Calculated properties

Q: What does SevenNet-0 (machine-learned potential) give for Ba₃Sr₃Pb₂O₂ (P4̄m2)?
A: The atomic volume is 31.6 Å^3/atom.

Q: What does r²SCAN give for the (110) surface of CoNiIn2 (P4/mmm) (6.6 Å film)?
A: The net magnetic moment μ is 0.29 μB per atom.

Q: What does PET-OMat-S (machine-learned potential) give for CoCu (P2/m)?
A: The atomic volume is 11.3 Å^3/atom.

Task: estimate the GGA-PBEsol result for a neutral O vacancy (next to 1 Ti) in BaTiO3 (Pm) (30-atom cell).
Answer: largest displacement of a host atom 0.261 angstrom

Q: What does r²SCAN give for the (10-10) surface of K2Pb2Si2O7 (P-3) (14.9 Å film)?
A: The ionization potential is 4.92 eV.

Q: What does optB88-vdW give for a neutral H interstitial in WTiMo2S8 (P-6m2) (36-atom cell)?
A: The average DOS within approximately ±0.4 eV of the Fermi level is 0.300 states/eV per atom.

Task: estimate the GGA-PBE result for the (010) WMo surface (Cmmm) (9.0-Å-thick slab).
Answer: average DOS within approximately ±0.2 eV of the Fermi level 0.797 states/eV per atom

Q: What does GGA-PBEsol give for V_P⁰ (site 2 of 2) in MgSiP₂O₈ (Amm2) (cell size N_atoms = 24) (remark: doubtful: the moment doesn't fit the electron count, so bands are partly filled on this k-mesh)?
A: The theoretical largest spacing between adjacent energy levels near the Fermi level is 3.537 eV and the theoretical electronic gap between occupied and empty levels is 0.000 eV.

Task: estimate the MACE-MPA-0 (machine-learned potential) result for Hg4S2SeTe (Cm).
Answer: lowest Γ-point phonon frequency excluding acoustic modes (imaginary reported as negative) 18.30 cm^-1

Task: estimate the PET-OMat-S (machine-learned potential) result for the (112̄0) GaBAs₂ surface (P3m1) (3.7-Å-thick slab).
Answer: surface energy 0.30 J/m2

Task: estimate the GGA-PBE result for the (112̄0) NiAl surface (R3̄m) (9.5-Å-thick slab).
Answer: WF 4.19 eV
In experiments on NiAl (Pm-3m), the work function is 4.8 eV (single crystal, (110) face).

Task: estimate the GGA-PBE result for the (001) HfTiO₄ surface (P2/c) (7.7-Å-thick slab).
Answer: conduction band minimum below the vacuum level 3.71 eV

Task: estimate the DFT-LDA result for a neutral Co vacancy in TiNbCo4 (F-43m) (24-atom cell).
Answer: mean outward displacement of first-shell atoms from the defect site -0.055 angstrom and largest displacement of a host atom 0.133 angstrom

Task: estimate the r2SCAN+D3(BJ) result for a two-dimensional structure of BiSbSTe₂ (R3m) (1 ML) (remark: doubtful).
Answer: conduction band minimum below the vacuum level 3.96 eV

Q: What does r2SCAN+SOC give for V_Th⁰ in ThAgPO (P4/nmm) (32-atom cell, chemical potentials of the pure elements) (remark: doubtful: it includes the strain energy of another functional's geometry)?
A: The defect formation enthalpy ΔH_f is 8.09 eV.

Task: estimate the GGA-PBEsol result for the (101̄0) In₆SbAs₂P₃ surface (P31m) (19.5-Å-thick slab).
Answer: ionization potential 4.79 eV

Task: estimate the revPBE result for the (010) Ge₂STe surface (Cm) (8.1-Å-thick slab).
Answer: ionization potential 4.82 eV

Q: What does GGA-PBEsol give for a neutral Hf-on-Mg antisite (site 1 of 2) in Mg4HfN4 (P-43m) (36-atom cell) (remark: doubtful: the moment doesn't fit the electron count, so bands are partly filled on this k-mesh)?
A: The net magnetic moment of the simulation cell (spin only) is 0.741 μB and the largest local magnetic moment (spin contribution) is 0.089 μB.

Q: What does DFT-LDA give for the (112̄0) MgCdTe₂ surface (P3m1) (6.9-Å-thick slab) (remark: doubtful: it includes the strain energy of another functional's geometry)?
A: The surface energy is 0.43 J/m2.

Q: What does GGA-PBE give for the (101̄1) Bi-I surface (11.3-Å-thick slab) (remark: doubtful)?
A: The average DOS within approximately ±0.2 eV of the Fermi level is 0.196 states/eV per atom.

Q: What does PET-OMat-S (machine-learned potential) give for Co_Ni (16-fold site) in ZrNi₅ (F4̄3m) (1-in-20 replacement)?
A: The substitution energy E_sub is 0.48 eV.

Q: What does r²SCAN give for V_Si⁰ (next to 1 Mo, 2 Nb, 9 Si and 2 Ti) in TiNb₂MoSi₈ (C222) (24-atom cell, chemical potentials of the pure elements)?
A: The defect formation enthalpy ΔH_f is 1.67 eV.

Q: What does GGA-PBEsol give for the (112̄0) AlYO₃ surface (P3m1) (5.0-Å-thick slab)?
A: The surface energy is 0.43 J/m2.

Task: estimate the r²SCAN result for V_As⁰ (3-fold site) in a sheet of As₂Se₃ (cell size N_atoms = 30) (remark: doubtful).
Answer: WF 5.30 eV